First-principles data

When Pb$_2$SSe (No. 166) is calculated with DFT-PBE, the volume is 28.5 Å³ per atom.
When Au$_3$Cu$_3$Sn$_2$ (No. 187) (biaxially strained by +2% in the (0001) plane) is calculated with PET-OMat-S (machine-learned potential), the energy relative to the unstrained cell is 2.339 meV/atom and the mean in-plane stress, positive in tension is 0.992 GPa.
We ran DFT-r2SCAN on SbAl$_5$PAs$_5$ (No. 8) and found that its volume is 23.6 Å³ per atom.
When GeHf2N4 (Pm) is calculated with LAK, the mean electron mass is 0.41 electron masses.
We ran optB88-vdW on Pt (No. 225) and found that its elastic constant C44 is 67.11 GPa. Measurements on it find a C44 of 76.5 GPa (single crystal, 300 K).
When Fe$_2$Co$_3$Cu$_3$ (No. 99) (biaxially strained by +3.6% in the (001) plane) is calculated with SevenNet-0 (machine-learned potential), the volume is 11.6 Å³ per atom.
When Sc3InAl2N6 (C2) is calculated with DFT (LDA), the hole mass (harmonic mean over directions) is 0.527 m_e.
We ran PET-OMat-S (machine-learned potential) on SnGeSeTe (No. 160) (+3.38% shear deformation between [0001] and [1-100]) and found that its energy relative to the unstrained cell is 2.200 meV/atom and its shear stress is 0.737 GPa.
We ran TPSS on InScN$_2$ (No. 160) (remark: doubtful: it includes the strain energy of another functional's geometry) and found that its energy relative to the P-4m2 order is -2.147 meV/atom.
When NiCuSnBi (No. 25) is calculated with PET-OMat-S (machine-learned potential), the bulk modulus is 80 GPa.
We ran DFT-PBEsol on BaTiSb2 (I4/mmm) and found that its density of states within about 0.2 eV of the Fermi level is 0.897 states/eV per atom.
When PtRuGeSi (No. 31) is calculated with DFT-PBE, the energy of formation is -0.51 eV per atom.
We ran mBJ on TlI-type SnS (uniaxial strain ε = -1.2% along [001]) and found that its calculated smallest direct gap is 1.052 eV. Measurements on unstrained SnS (orthorhombic, Pnma) find a smallest direct gap of 1.3 eV.
When TaSiCSn (P3m1) (at 5 GPa) is calculated with WC, the volume is 16.1 Å³ per atom.
We ran DFT-HSE06 on karrooite (MgTi$_2$O$_5$) (P = 5 GPa) and found that its calculated smallest direct gap is 4.487 eV. In the lab, MgTi2O5 (pseudobrookite, Cmcm) at ambient pressure shows a band gap of 3.4 eV.
We ran PBE+D3(BJ) on HgAl2SiO6 (P-3m1) (remark: doubtful: the gap is so narrow that the bands may be inverted) and found that its hole mass (harmonic mean over directions) is 1.386 m_e.
We ran HSE06@PBE on Cd$_2$ZnCl$_6$ (No. 12) (biaxially strained by +0.8% in the (010) plane) and found that its calculated band gap is 4.90 eV.
When Ga$_4$C (No. 221) is calculated with PBEsol+D3(BJ), the density of states within about 0.2 eV of the Fermi level is 0.435 states/eV per atom and the energy relative to the P-43m structure is 135.7 meV/atom.
When Ti$_3$Si$_3$N$_8$ (No. 174) is calculated with PET-OMat-S (machine-learned potential), the volume is 12.3 Å³ per atom.
We ran DFT-PBEsol on MgZn7O8 (Pm) and found that its volume is 11.9 Å³ per atom.
When Zn3S2Se (P3m1) (-2.4% biaxial strain in the (11-20) plane) is calculated with GLLB-SC, the calculated smallest direct gap is 2.611 eV.
When TaNb$_3$P$_4$ (No. 25) (biaxially strained by -1.2% in the (010) plane) is calculated with MACE-MPA-0 (machine-learned potential), the energy relative to the unstrained cell is 5.415 meV/atom and the mean in-plane stress, positive in tension is -4.768 GPa.
We ran DFT-PBE on TaNbC2 (R-3m) and found that its resistivity times mean free path, ρλ (in the basal plane) is 7.505 10⁻¹⁶ Ω m² and its resistivity times mean free path, ρλ (along c) is 8.921 10⁻¹⁶ Ω m².
We ran DFT-r2SCAN on Ru$_2$Co (No. 194) (remark: doubtful) and found that its net moment is 0.51 μB per atom.
We ran DFT (LDA) on HfVO$_4$ (No. 26) (uniaxial strain ε = +0.5% along [001]) and found that its lattice constant a is 3.812 Å, its lattice constant b is 9.040 Å, its lattice constant c is 5.857 Å, its density is 4.829 g/cm³, its mean distance to the nearest neighbour is 1.855 Å and its shortest distance from Hf to its first shell of neighbours is 1.906 Å.
When CsLiMoO$_4$ (No. 8) is calculated with HSE06@PBE, the calculated band gap is 5.77 eV. In experiments on CsLiMoO4 (F-43m), the optical gap is 4.2 eV (single crystal, optical absorption edge).
We ran DFT-HSE06 on ZnSiN$_2$ (No. 160) (P = 10 GPa) and found that its calculated band gap is 2.19 eV.
We ran CHGNet 0.3.0 (machine-learned potential) on Sc$_3$In$_2$Ga$_3$ (No. 187) (uniaxial strain ε = -1% along [0001]) and found that its volume is 21.1 Å³ per atom.
We ran DFT (LDA) on Pt4GeSi (P-6m2) (at 2.5 GPa) and found that its density of states within about 0.2 eV of the Fermi level is 0.467 states/eV per atom.
When hexagonal ZrP (P63/mmc) is calculated with PET-OMat-S (machine-learned potential), the lowest optical phonon at the zone centre (negative if imaginary) is 99.77 cm⁻¹.
We ran DFT (LDA) on CuTlAl (No. 69) and found that its lowest optical phonon at the zone centre (negative if imaginary) is 28.44 cm⁻¹.
When YScO$_3$ (No. 167) is calculated with DFT-r2SCAN, the lattice constant a is 5.647 Å, the lattice constant c is 13.61 Å, the density is 4.822 g/cm³, the mean distance to the nearest neighbour is 2.106 Å, the shortest distance from O to its first shell of neighbours is 2.086 Å and the longest distance from O to its first shell of neighbours is 2.184 Å. When YScO3 (perovskite, Pnma) is measured, the density is 4.931 g/cm³ (from unit-cell volume).